Au1 Eu1 Sb1 [#194] by DFT-r2SCAN => volume 26.9 Å³ per atom; vs lab value: volume 26.70 Å³/atom (diffraction)
Br6 Cs1 Ga2 Li1 [#146] by r2SCAN+rVV10 => volume 34.7 Å³ per atom